Relaxed structures from a DFT study of Ca on Ta's site in Ta3N5 (Cmcm)

They can include metastable forms and reference structures, such as a clean host or a free molecule. Learned potentials proposed many of the starting structures, and made any amorphous part.

A periodic cell (CaN100Ta59, charge -1), relaxed in r2SCAN with forces of up to 0.34 eV/Å left:
160
Lattice="5.8084 -5.1308 10.2984 5.8084 -5.1308 -10.2984 13.553 5.1308 0" pbc="T T T"
Ta 15.508 -1.362 -9.658
N 13.564 -1.972 -9.542
N 19.36 -0.103 -8.378
Ta 9.698 -3.056 -7.72
Ta 13.568 -3.094 -7.719
N 11.629 -2.383 -7.719
N 15.469 -2.394 -7.718
N 19.359 -0.096 -7.051
N 9.659 -4.629 -6.382
N 13.555 -4.643 -6.379
N 15.519 0.504 -6.371
N 13.564 -1.972 -5.895
N 17.406 -2.023 -5.905
N 21.321 -2.018 -5.908
Ta 9.668 -6.488 -5.792
N 9.713 -1.976 -5.848
Ta 7.751 -1.389 -5.787
Ta 11.635 -1.364 -5.751
Ta 15.507 -1.36 -5.779
N 5.806 -2.025 -5.692
Ta 19.362 -1.406 -5.712
Ta 13.57 -3.75 -4.539
Ta 17.421 -3.766 -4.544
Ta 9.71 -3.748 -4.54
Ta 15.471 1.372 -4.524
N 11.641 -3.162 -4.367
N 15.493 -3.16 -4.375
N 19.362 -3.181 -4.381
Ta 5.81 -3.581 -4.285
N 3.834 -3.175 -4.334
N 7.784 -3.174 -4.344
N 13.541 1.994 -4.342
N 19.354 -0.414 -4.009
N 9.693 -5.606 -3.943
N 13.593 -5.605 -3.939
N 7.822 -0.476 -3.895
N 11.641 -0.478 -3.91
N 15.461 -0.482 -3.922
N 11.624 -7.763 -2.585
Ta 9.599 -7.098 -2.594
Ta 13.65 -7.106 -2.586
N 9.713 -2.681 -2.556
N 13.567 -2.703 -2.564
N 17.424 -2.682 -2.582
N 21.265 -2.657 -2.594
N 5.815 -2.636 -2.559
Ta 7.836 -1.979 -2.553
Ta 11.652 -2.013 -2.555
Ta 15.491 -2.007 -2.572
Ta 19.336 -1.972 -2.573
N 11.617 2.449 -2.557
Ta 13.53 3.16 -2.563
Ta 3.796 -1.97 -2.546
N 15.459 2.475 -2.544
N 9.603 -5.599 -1.244
N 13.635 -5.605 -1.244
N 17.451 -5.61 -1.229
N 21.271 -5.613 -1.216
N 3.888 -0.477 -1.197
N 7.784 -0.475 -1.201
N 11.638 -0.494 -1.215
N 15.493 -0.486 -1.22
N 19.344 -0.452 -1.24
Ta 11.619 -8.709 -0.861
N 9.642 -8.305 -0.805
N 13.594 -8.305 -0.795
N 3.883 -3.163 -0.769
N 7.747 -3.157 -0.758
N 11.626 -3.184 -0.757
N 15.498 -3.168 -0.76
N 19.348 -3.137 -0.797
N 9.684 1.97 -0.763
N 13.553 1.95 -0.756
Ta 9.684 -3.777 -0.61
Ta 13.565 -3.781 -0.617
Ta 17.425 -3.763 -0.621
Ta 21.279 -3.759 -0.615
Ta 5.812 -3.743 -0.568
Ta 7.761 1.379 -0.601
Ta 11.612 1.365 -0.596
Ta 15.498 1.368 -0.592
N 11.616 -7.157 0.551
Ta 9.677 -6.52 0.645
Ta 13.559 -6.52 0.649
Ta 17.444 -6.495 0.613
Ta 7.758 -1.364 0.637
Ta 11.62 -1.386 0.619
Ta 15.495 -1.383 0.614
Ta 19.357 -1.37 0.605
Ta 13.554 3.727 0.578
N 15.521 -7.106 0.709
N 21.268 -1.976 0.704
Ta 3.861 -1.358 0.653
N 5.817 -1.962 0.767
N 9.686 -1.981 0.769
N 13.561 -1.976 0.771
N 17.431 -1.982 0.759
N 11.599 3.107 0.766
N 15.514 3.112 0.768
N 9.719 -4.657 1.227
N 13.521 -4.657 1.225
N 5.809 -4.644 1.231
N 17.445 -4.644 1.226
N 21.327 -4.628 1.231
N 3.849 0.502 1.242
N 7.747 0.488 1.24
N 11.56 0.451 1.228
N 15.548 0.453 1.228
Ca 11.616 -8.212 2.578
N 9.532 -7.321 2.579
N 13.701 -7.325 2.579
Ta 5.805 -3.097 2.582
Ta 9.691 -3.124 2.579
Ta 13.552 -3.125 2.58
Ta 17.427 -3.113 2.58
Ta 21.287 -3.062 2.579
N 15.499 -2.457 2.58
N 3.902 -2.4 2.581
N 7.754 -2.43 2.58
N 11.622 -2.45 2.58
N 19.36 -2.38 2.579
Ta 11.631 1.982 2.58
Ta 15.469 1.985 2.58
N 13.554 2.389 2.58
N 9.716 -4.657 3.933
N 13.524 -4.657 3.935
N 5.808 -4.644 3.928
N 17.447 -4.644 3.933
N 11.561 0.45 3.932
N 15.549 0.452 3.932
N 5.816 -1.963 4.394
N 9.686 -1.98 4.389
N 13.561 -1.976 4.388
N 17.431 -1.983 4.4
Ta 9.675 -6.52 4.514
N 21.267 -1.977 4.454
Ta 7.757 -1.364 4.523
Ta 11.619 -1.386 4.541
Ta 15.494 -1.384 4.546
Ta 19.356 -1.367 4.557
Ta 5.813 -3.741 5.73
Ta 15.499 1.367 5.75
Ta 9.685 -3.778 5.769
Ta 13.566 -3.782 5.776
Ta 17.427 -3.762 5.78
N 3.881 -3.162 5.929
N 7.749 -3.157 5.917
N 11.627 -3.184 5.916
N 15.499 -3.168 5.92
N 9.606 -5.6 6.403
N 11.636 -0.495 6.376
N 15.495 -0.487 6.38
N 19.346 -0.451 6.401
N 9.716 -2.682 7.716
N 13.568 -2.704 7.724
Ta 11.654 -2.014 7.715
Ta 15.492 -2.008 7.733
N 19.353 -0.412 9.17
N 11.642 -3.162 9.528
Ta 9.71 -3.748 9.699

A periodic cell (CaN50Ta29, charge +1), relaxed in r2SCAN with forces of up to 1.04 eV/Å left:
80
Lattice="0 -10.2616 0 0 0 10.2984 -9.6807 -5.1308 0" pbc="T T T"
Ta -3.899 -11.611 0.597
N -0.02 -7.075 0.62
Ta -5.806 -6.48 0.597
N -5.804 -12.245 0.709
Ta -7.739 -11.651 0.677
N -3.907 -7.121 0.7
Ta -1.967 -6.516 0.679
N -0.017 -10.001 0.757
N -7.721 -7.129 0.779
N -1.99 -1.994 0.781
Ta -0.011 -1.606 0.769
N -7.72 -9.789 1.232
N -3.881 -9.773 1.22
N -1.992 -4.655 1.232
N -5.844 -4.642 1.216
N -7.659 -12.545 2.57
Ca -0.024 -8.561 2.57
Ta -7.63 -8.279 2.568
Ta -3.876 -8.234 2.571
N -5.787 -7.549 2.569
N -2.067 -7.403 2.571
Ta -5.852 -3.104 2.569
Ta -2.093 -3.142 2.567
N -0.013 -2.482 2.569
N -3.927 -2.429 2.568
N -7.713 -9.788 3.908
N -3.877 -9.773 3.921
N -1.979 -4.653 3.909
N -5.839 -4.642 3.925
N -5.805 -12.246 4.428
N -0.018 -10.002 4.389
N -7.721 -7.131 4.357
N -3.908 -7.12 4.437
N -1.991 -1.994 4.356
Ta -0.012 -1.605 4.371
Ta -7.741 -11.65 4.467
Ta -3.9 -11.612 4.544
N -0.02 -7.075 4.524
Ta -5.81 -6.48 4.544
Ta -1.967 -6.513 4.462
Ta -7.709 -8.918 5.746
Ta -0.023 -8.633 5.75
Ta -2.008 -3.785 5.745
Ta -3.895 -8.885 5.764
Ta -5.828 -3.755 5.772
N -0.013 -3.091 5.85
N -7.729 -13.409 5.943
N -5.828 -8.3 5.922
N -3.886 -3.171 5.916
N -1.984 -8.288 5.953
N -7.721 -10.726 6.362
N -3.872 -10.748 6.373
N -5.847 -5.616 6.375
N -2.009 -5.593 6.364
N -0.005 -0.237 7.094
N -5.794 -12.942 7.72
Ta -3.886 -12.283 7.72
Ta -7.716 -12.222 7.722
N -7.764 -7.891 7.719
N -3.917 -7.813 7.72
N -0.014 -7.66 7.72
Ta -5.81 -7.156 7.72
Ta -1.981 -7.089 7.721
N -1.948 -2.74 7.719
Ta -0.009 -2.245 7.72
N -0.009 -0.239 8.356
N -7.712 -10.726 9.075
N -3.87 -10.749 9.064
N -5.841 -5.617 9.061
N -2 -5.593 9.076
N -7.731 -13.413 9.496
N -5.83 -8.299 9.519
N -1.986 -8.289 9.486
N -3.887 -3.174 9.523
N -0.015 -3.093 9.587
Ta -7.71 -8.917 9.689
Ta -3.898 -8.884 9.671
Ta -0.026 -8.633 9.693
Ta -5.831 -3.757 9.664
Ta -2.013 -3.785 9.692

A periodic cell (CaN100Ta59, charge +1), relaxed in r2SCAN with forces of up to 0.39 eV/Å left:
160
Lattice="5.8084 -5.1308 10.2984 5.8084 -5.1308 -10.2984 13.553 5.1308 0" pbc="T T T"
Ta 15.497 -1.358 -9.677
N 5.825 -4.862 -9.61
N 13.575 -1.969 -9.541
Ta 9.698 -3.059 -7.738
Ta 13.546 -3.101 -7.728
N 11.631 -2.383 -7.726
N 15.477 -2.438 -7.703
N 9.64 -4.627 -6.401
N 13.565 -4.632 -6.388
N 15.559 0.485 -6.389
N 5.803 -4.774 -6.235
N 9.712 -1.999 -5.863
N 13.559 -1.97 -5.905
N 17.412 -2.001 -5.886
N 21.31 -1.997 -5.886
Ta 9.645 -6.44 -5.782
N 5.826 -1.949 -5.796
Ta 7.716 -1.403 -5.819
Ta 11.618 -1.38 -5.758
Ta 15.487 -1.359 -5.756
Ta 19.356 -1.426 -5.688
Ta 5.826 -3.8 -4.564
Ta 15.538 1.382 -4.573
Ta 17.406 -3.778 -4.503
Ta 9.683 -3.723 -4.532
Ta 13.561 -3.737 -4.532
N 3.887 -3.179 -4.371
N 7.75 -3.164 -4.368
N 11.633 -3.154 -4.369
N 15.487 -3.142 -4.376
N 19.353 -3.218 -4.35
N 9.664 -5.6 -3.957
N 13.622 -5.595 -3.955
N 7.794 -0.49 -3.902
N 11.659 -0.468 -3.916
N 15.449 -0.46 -3.924
N 19.371 -0.515 -3.834
N 11.635 -7.651 -2.628
Ta 9.653 -7.101 -2.58
Ta 13.627 -7.099 -2.578
N 9.693 -2.694 -2.572
N 13.56 -2.688 -2.573
N 17.406 -2.709 -2.567
N 21.279 -2.717 -2.579
Ta 3.906 -2.035 -2.58
Ta 7.756 -2.012 -2.582
Ta 11.631 -2.01 -2.563
Ta 15.482 -1.998 -2.573
Ta 19.35 -2.037 -2.584
N 11.637 2.371 -2.567
N 15.495 2.377 -2.566
Ta 13.569 2.915 -2.602
N 5.817 -2.685 -2.522
N 9.592 -5.587 -1.244
N 13.667 -5.583 -1.25
N 17.454 -5.613 -1.234
N 21.303 -5.635 -1.223
N 3.894 -0.506 -1.204
N 7.756 -0.49 -1.206
N 11.657 -0.473 -1.215
N 15.469 -0.462 -1.219
N 19.354 -0.473 -1.202
N 9.656 -8.288 -0.827
N 13.61 -8.286 -0.826
N 11.625 -3.158 -0.758
N 19.348 -3.172 -0.752
N 15.491 -3.136 -0.758
N 9.7 1.949 -0.752
Ta 11.634 -8.632 -0.661
N 3.885 -3.18 -0.742
N 7.753 -3.152 -0.738
N 13.568 2.092 -0.696
Ta 9.682 -3.76 -0.628
Ta 13.566 -3.764 -0.629
Ta 17.418 -3.767 -0.631
Ta 21.293 -3.763 -0.64
Ta 5.831 -3.748 -0.617
Ta 7.755 1.356 -0.606
Ta 11.596 1.359 -0.571
Ta 15.546 1.371 -0.573
N 11.633 -7.031 0.541
Ta 9.671 -6.485 0.643
Ta 17.447 -6.5 0.598
Ta 7.766 -1.371 0.626
Ta 11.627 -1.385 0.627
Ta 15.483 -1.38 0.61
Ta 19.357 -1.383 0.561
Ta 3.893 -1.345 0.631
N 15.538 -7.121 0.688
Ta 13.597 -6.484 0.654
N 21.275 -1.99 0.708
N 5.819 -1.991 0.802
N 9.686 -1.964 0.777
N 13.559 -1.959 0.776
N 17.426 -1.976 0.771
N 11.592 3.124 0.805
N 15.546 3.131 0.818
Ta 13.565 3.529 0.835
N 17.403 -4.653 1.221
N 9.697 -4.64 1.222
N 13.555 -4.633 1.218
N 21.355 -4.643 1.219
N 3.878 0.496 1.23
N 7.74 0.483 1.237
N 11.598 0.464 1.247
N 15.529 0.464 1.245
N 5.832 -4.675 1.27
Ca 11.654 -8.423 2.474
N 9.586 -7.386 2.542
N 13.703 -7.346 2.547
Ta 5.837 -3.171 2.541
Ta 17.357 -3.139 2.548
Ta 21.369 -3.097 2.54
Ta 9.694 -3.13 2.584
Ta 13.537 -3.126 2.585
N 3.915 -2.482 2.622
N 7.751 -2.46 2.6
N 15.482 -2.458 2.572
N 11.623 -2.435 2.577
N 19.367 -2.428 2.568
Ta 11.552 1.978 2.632
Ta 15.571 1.966 2.631
N 13.561 2.633 2.627
N 17.408 -4.656 3.917
N 9.743 -4.646 3.933
N 13.544 -4.647 3.931
N 11.586 0.462 3.944
N 15.501 0.46 3.949
N 5.828 -4.69 4.104
Ta 19.38 -1.509 4.293
N 9.705 -1.966 4.387
N 13.566 -1.966 4.385
N 17.416 -1.968 4.372
N 21.312 -1.973 4.413
N 5.823 -1.927 4.413
Ta 9.751 -6.524 4.48
Ta 11.637 -1.39 4.549
Ta 7.818 -1.332 4.515
Ta 15.487 -1.388 4.55
Ta 17.411 -3.772 5.737
Ta 5.829 -3.475 5.671
Ta 9.711 -3.802 5.782
Ta 13.567 -3.808 5.769
N 19.365 -3.048 5.826
Ta 15.5 1.347 5.806
N 3.866 -3.188 5.939
N 7.791 -3.167 5.921
N 11.646 -3.178 5.91
N 15.506 -3.177 5.909
N 9.654 -5.631 6.396
N 11.621 -0.5 6.382
N 15.52 -0.511 6.392
N 19.379 -0.222 6.951
N 9.733 -2.704 7.717
N 13.585 -2.709 7.73
Ta 15.492 -2.051 7.732
Ta 11.65 -2.029 7.718
N 19.379 -0.196 8.207
N 11.653 -3.17 9.527
Ta 9.717 -3.759 9.666

A periodic cell (CaN50Ta29, charge +1), relaxed in r2SCAN with forces of up to 1.03 eV/Å left:
80
Lattice="0 -10.2616 0 0 0 10.2984 -9.6807 -5.1308 0" pbc="T T T"
N -0.001 -7.169 0.539
Ta -9.669 -6.742 0.484
Ta -3.858 -11.61 0.635
Ta -5.804 -6.48 0.628
N -5.774 -12.236 0.699
Ta -7.711 -11.661 0.653
N -3.9 -7.116 0.695
Ta -1.955 -6.527 0.655
N -7.737 -7.084 0.791
N -1.938 -1.971 0.778
N -7.723 -9.791 1.199
N -3.868 -9.757 1.234
N -1.955 -4.661 1.2
N -5.809 -4.624 1.23
N -0.042 -0.059 1.912
N 0.001 -2.74 2.542
Ca -9.68 -13.298 2.588
Ta -5.781 -13.319 2.575
N -7.597 -12.454 2.577
Ta -7.762 -8.282 2.571
Ta -3.902 -8.191 2.577
N -5.793 -7.505 2.576
N -2.084 -7.311 2.578
Ta -1.928 -3.151 2.568
N -3.881 -2.379 2.574
N -0.031 -0.126 3.141
N -7.722 -9.783 3.949
N -3.862 -9.752 3.917
N -1.949 -4.653 3.948
N -5.809 -4.619 3.921
N -7.752 -7.065 4.343
N -5.774 -12.229 4.448
N -1.927 -1.949 4.353
Ta -7.713 -11.653 4.505
Ta -3.855 -11.604 4.517
N -3.904 -7.109 4.454
Ta -5.813 -6.474 4.519
Ta -1.96 -6.519 4.498
N -0.002 -7.157 4.622
Ta -9.674 -6.653 4.656
Ta -7.731 -8.925 5.775
Ta -3.919 -8.877 5.755
Ta -1.959 -3.787 5.773
Ta -5.766 -3.748 5.756
N -9.679 -8.281 5.905
N -5.847 -8.275 5.922
N -3.835 -3.147 5.921
N -7.7 -13.438 5.956
Ta -0.006 -8.665 6
N -1.977 -8.313 5.961
N -9.677 -5.524 6.275
N -7.678 -10.727 6.397
N -3.869 -10.727 6.366
N -5.804 -5.595 6.369
N -2.024 -5.596 6.394
N -5.729 -12.91 7.722
Ta -7.564 -12.224 7.727
Ta -3.796 -12.223 7.724
N -7.799 -7.765 7.726
N -3.946 -7.794 7.723
N -0.001 -7.701 7.733
Ta -5.862 -7.097 7.721
Ta -2.101 -7.086 7.724
Ta -9.667 -7.01 7.721
N -1.876 -2.634 7.725
N -7.646 -10.738 9.054
N -3.861 -10.732 9.081
N -5.804 -5.6 9.077
N -2.037 -5.609 9.058
N -9.676 -5.543 9.213
N -7.703 -13.445 9.491
Ta -0.008 -8.679 9.463
N -9.678 -8.323 9.523
N -5.84 -8.28 9.521
N -1.976 -8.319 9.487
N -3.845 -3.156 9.52
Ta -7.715 -8.935 9.667
Ta -3.916 -8.883 9.693
Ta -5.773 -3.756 9.692
Ta -1.976 -3.797 9.667

A periodic cell (CaN50Ta29, atomic moments summing to 0.7 μB), relaxed in r2SCAN with forces of up to 0.84 eV/Å left:
80
Lattice="0 -10.2616 0 0 0 10.2984 -9.6807 -5.1308 0" pbc="T T T"
N -9.679 -12.223 0.592
Ta -3.881 -11.622 0.597
Ta -5.785 -6.494 0.598
N -5.785 -12.253 0.71
Ta -7.743 -11.671 0.659
N -3.886 -7.128 0.7
Ta -1.923 -6.536 0.66
N -9.67 -15.138 0.801
N -7.702 -7.137 0.783
Ta -9.672 -6.74 0.769
N -1.968 -1.997 0.784
N -7.711 -9.801 1.224
N -3.854 -9.782 1.219
N -5.833 -4.652 1.214
N -1.959 -4.666 1.222
N -7.64 -12.54 2.567
Ca -0.004 -8.519 2.56
Ta -7.609 -8.303 2.569
Ta -3.85 -8.233 2.57
N -9.675 -7.635 2.573
N -5.767 -7.561 2.568
N -2.048 -7.401 2.566
Ta -2.073 -3.169 2.568
Ta -5.838 -3.102 2.565
N -3.907 -2.447 2.566
N -7.697 -9.799 3.913
N -3.849 -9.782 3.918
N -5.825 -4.651 3.92
N -1.958 -4.665 3.915
N -9.672 -15.131 4.324
N -5.786 -12.254 4.421
N -7.705 -7.136 4.353
N -3.888 -7.128 4.431
Ta -9.675 -6.734 4.376
N -1.969 -1.997 4.352
Ta -7.743 -11.669 4.48
Ta -3.882 -11.622 4.542
N 0 -7.095 4.534
Ta -5.789 -6.49 4.54
Ta -1.924 -6.533 4.476
Ta -7.699 -8.924 5.753
Ta -3.87 -8.889 5.763
Ta -0.003 -8.74 5.776
Ta -5.81 -3.764 5.768
Ta -1.976 -3.791 5.755
N -7.711 -13.411 5.932
N -5.808 -8.309 5.918
N -1.959 -8.287 5.942
N -9.674 -8.219 5.853
N -3.863 -3.18 5.913
N -3.859 -10.756 6.37
N -7.714 -10.733 6.366
N -5.82 -5.626 6.374
N -1.976 -5.601 6.366
N -9.674 -5.377 7.026
N -5.774 -12.959 7.715
N -9.673 -12.803 7.715
Ta -3.857 -12.295 7.718
Ta -7.706 -12.239 7.72
N -7.744 -7.904 7.717
N -3.896 -7.828 7.718
Ta -9.669 -7.306 7.718
Ta -5.798 -7.168 7.718
Ta -1.952 -7.108 7.72
N -1.927 -2.759 7.716
N -9.672 -5.377 8.391
N -3.855 -10.758 9.061
N -7.7 -10.731 9.066
N -5.811 -5.626 9.06
N -1.973 -5.598 9.065
N -7.714 -13.417 9.498
N -5.809 -8.31 9.52
N -1.961 -8.288 9.492
N -3.865 -3.182 9.523
N -9.676 -8.213 9.583
Ta -7.7 -8.92 9.678
Ta -3.871 -8.893 9.671
Ta -0.003 -8.743 9.655
Ta -5.813 -3.764 9.664
Ta -1.981 -3.789 9.68

A periodic cell (CaN100Ta59, atomic moments summing to 0.7 μB), relaxed in r2SCAN with forces of up to 0.48 eV/Å left:
160
Lattice="5.8084 -5.1308 10.2984 5.8084 -5.1308 -10.2984 13.553 5.1308 0" pbc="T T T"
Ta 15.487 -1.354 -9.694
N 13.559 -1.966 -9.543
N 5.81 -4.77 -9.209
Ta 9.696 -3.063 -7.713
Ta 13.542 -3.108 -7.726
N 11.629 -2.388 -7.723
N 15.473 -2.445 -7.746
Ca 5.839 -3.288 -7.614
N 13.546 -4.65 -6.386
N 9.673 -4.638 -6.382
N 15.546 0.487 -6.374
N 17.396 -2.009 -5.956
N 21.352 -2.003 -5.967
Ta 19.37 -1.609 -5.984
N 5.82 -4.872 -5.87
N 13.569 -1.971 -5.91
Ta 9.7 -6.479 -5.781
N 9.723 -1.993 -5.843
Ta 7.76 -1.371 -5.79
Ta 11.629 -1.372 -5.751
Ta 15.492 -1.358 -5.773
N 5.822 -1.931 -5.669
Ta 17.407 -3.764 -4.564
Ta 9.704 -3.758 -4.52
Ta 13.561 -3.773 -4.543
Ta 15.489 1.371 -4.515
Ta 5.822 -3.603 -4.442
N 11.647 -3.173 -4.378
N 15.506 -3.183 -4.399
N 19.374 -3.025 -4.448
N 13.543 1.954 -4.398
N 3.851 -3.147 -4.331
N 7.791 -3.147 -4.33
N 9.701 -5.637 -3.947
N 13.559 -5.619 -3.944
N 7.854 -0.453 -3.896
N 11.64 -0.484 -3.917
N 15.495 -0.505 -3.932
N 19.373 -0.207 -3.073
N 11.622 -7.814 -2.626
Ta 9.707 -7.164 -2.569
Ta 13.562 -7.144 -2.568
N 17.439 -2.772 -2.581
N 21.305 -2.771 -2.582
N 9.726 -2.708 -2.569
N 13.582 -2.708 -2.582
Ta 3.852 -1.972 -2.569
Ta 7.808 -1.971 -2.57
Ta 11.646 -2.032 -2.571
Ta 15.496 -2.047 -2.584
N 11.602 2.419 -2.581
N 15.474 2.41 -2.573
Ta 13.544 3.093 -2.563
N 5.825 -2.526 -2.517
Ta 19.375 -2.157 -2.547
N 19.377 -0.255 -1.709
N 9.651 -5.629 -1.247
N 13.598 -5.62 -1.247
N 17.461 -5.601 -1.234
N 21.262 -5.598 -1.226
N 3.865 -0.466 -1.2
N 7.803 -0.463 -1.201
N 11.625 -0.502 -1.233
N 15.514 -0.509 -1.243
N 9.694 -8.308 -0.774
N 13.559 -8.297 -0.78
N 3.865 -3.162 -0.779
N 11.64 -3.179 -0.762
N 15.5 -3.176 -0.76
N 7.788 -3.146 -0.763
N 13.547 1.909 -0.798
N 9.679 1.98 -0.774
N 19.362 -3.055 -0.69
Ta 15.503 1.352 -0.657
Ta 11.633 -8.93 -0.588
Ta 9.701 -3.801 -0.632
Ta 13.564 -3.809 -0.621
Ta 17.412 -3.767 -0.602
Ta 21.338 -3.746 -0.592
Ta 5.827 -3.566 -0.566
Ta 7.751 1.389 -0.613
Ta 11.6 1.352 -0.646
Ta 13.551 3.707 0.538
N 11.633 -7.077 0.646
Ta 17.427 -6.505 0.607
Ta 7.798 -1.352 0.623
Ta 11.631 -1.393 0.602
Ta 15.484 -1.388 0.596
Ta 3.856 -1.329 0.618
N 15.52 -7.124 0.716
Ta 9.748 -6.524 0.669
Ta 13.524 -6.533 0.672
N 5.823 -1.961 0.73
N 21.311 -1.978 0.731
N 11.605 3.131 0.738
N 15.503 3.136 0.741
N 9.7 -1.965 0.767
N 13.563 -1.966 0.767
N 17.412 -1.972 0.769
Ta 19.378 -1.498 0.816
N 5.828 -4.693 1.076
N 17.413 -4.653 1.229
N 9.732 -4.645 1.216
N 13.543 -4.647 1.218
N 21.356 -4.645 1.237
N 3.848 0.497 1.246
N 7.741 0.492 1.234
N 11.583 0.46 1.204
N 15.511 0.459 1.2
N 3.915 -2.479 2.531
Ta 11.546 1.975 2.518
Ta 15.573 1.968 2.518
N 13.558 2.63 2.52
N 9.585 -7.38 2.605
N 13.698 -7.35 2.601
Ta 5.837 -3.165 2.589
Ta 9.694 -3.131 2.569
Ta 13.538 -3.13 2.57
Ta 17.362 -3.135 2.591
Ta 21.363 -3.089 2.601
N 7.752 -2.458 2.554
N 15.482 -2.459 2.576
N 11.623 -2.439 2.573
N 19.366 -2.415 2.561
N 5.833 -4.672 3.882
N 17.403 -4.654 3.925
N 9.71 -4.644 3.931
N 13.539 -4.641 3.934
N 11.607 0.466 3.905
N 15.518 0.466 3.907
N 5.818 -1.988 4.346
N 9.686 -1.96 4.373
N 13.56 -1.957 4.374
N 17.428 -1.978 4.375
N 21.275 -1.995 4.436
Ta 9.694 -6.501 4.516
Ta 7.762 -1.372 4.523
Ta 11.626 -1.38 4.523
Ta 15.484 -1.375 4.538
Ta 19.361 -1.38 4.582
Ta 15.54 1.377 5.738
Ta 5.829 -3.752 5.758
Ta 9.682 -3.765 5.773
Ta 13.566 -3.769 5.774
Ta 17.423 -3.768 5.774
N 3.884 -3.181 5.888
N 7.752 -3.154 5.887
N 11.625 -3.16 5.908
N 15.493 -3.142 5.906
N 9.594 -5.586 6.398
N 11.658 -0.473 6.364
N 15.472 -0.465 6.368
N 19.357 -0.477 6.351
N 9.69 -2.688 7.72
N 13.56 -2.685 7.721
Ta 11.628 -2.013 7.712
Ta 15.481 -2.004 7.72
N 19.367 -0.512 8.984
N 11.632 -3.155 9.517
Ta 9.684 -3.728 9.689

A periodic cell (CaN50Ta29, charge +1), relaxed in HSE06 with forces of up to 0.18 eV/Å left:
80
Lattice="0 -10.2616 0 0 0 10.2984 -9.6807 -5.1308 0" pbc="T T T"
Ta -3.88 -11.616 0.596
N -0.001 -7.079 0.629
Ta -5.793 -6.484 0.595
N -9.679 -15.139 0.728
N -5.784 -12.254 0.719
Ta -7.715 -11.653 0.673
N -3.894 -7.128 0.711
Ta -1.958 -6.519 0.677
N -7.703 -7.141 0.788
Ta -9.675 -6.738 0.777
N -1.972 -2.005 0.79
N -7.691 -9.793 1.229
N -3.857 -9.777 1.211
N -1.984 -4.66 1.227
N -5.832 -4.645 1.208
N -7.634 -12.547 2.572
Ca -0.004 -8.565 2.574
Ta -7.602 -8.284 2.571
Ta -3.858 -8.239 2.572
N -9.678 -7.607 2.573
N -5.77 -7.561 2.571
N -2.057 -7.406 2.572
Ta -5.834 -3.108 2.572
Ta -2.084 -3.149 2.57
N -3.911 -2.441 2.571
N -7.689 -9.793 3.917
N -3.853 -9.777 3.933
N -1.976 -4.658 3.919
N -5.828 -4.646 3.938
N -9.676 -15.139 4.422
N -5.784 -12.254 4.423
N -7.704 -7.143 4.355
N -3.895 -7.128 4.43
Ta -9.676 -6.738 4.371
N -1.974 -2.006 4.353
Ta -7.717 -11.653 4.475
N -0.003 -7.08 4.516
Ta -1.958 -6.516 4.47
Ta -3.88 -11.616 4.551
Ta -5.795 -6.484 4.552
Ta -7.688 -8.915 5.744
Ta -1.992 -3.783 5.744
Ta -3.876 -8.878 5.763
Ta -0.006 -8.614 5.752
Ta -5.81 -3.748 5.77
N -7.708 -13.394 5.947
N -5.81 -8.291 5.929
N -9.676 -8.217 5.853
N -3.867 -3.162 5.924
N -1.97 -8.267 5.952
N -7.698 -10.722 6.358
N -3.851 -10.746 6.367
N -5.829 -5.614 6.369
N -1.993 -5.589 6.359
N -9.679 -5.369 7.114
N -5.775 -12.935 7.723
N -9.678 -12.79 7.722
Ta -3.868 -12.28 7.723
Ta -7.692 -12.214 7.724
N -7.746 -7.891 7.722
N -3.9 -7.806 7.722
Ta -9.671 -7.378 7.722
Ta -5.791 -7.153 7.722
Ta -1.973 -7.079 7.724
N -1.929 -2.741 7.721
N -9.662 -5.372 8.334
N -7.691 -10.722 9.083
N -3.849 -10.746 9.075
N -5.823 -5.615 9.072
N -1.987 -5.588 9.083
N -7.708 -13.396 9.498
N -5.811 -8.29 9.517
N -1.97 -8.27 9.491
N -3.868 -3.164 9.521
N -9.677 -8.215 9.592
Ta -7.689 -8.915 9.697
Ta -3.878 -8.877 9.677
Ta -0.006 -8.615 9.695
Ta -1.994 -3.782 9.699
Ta -5.81 -3.75 9.671
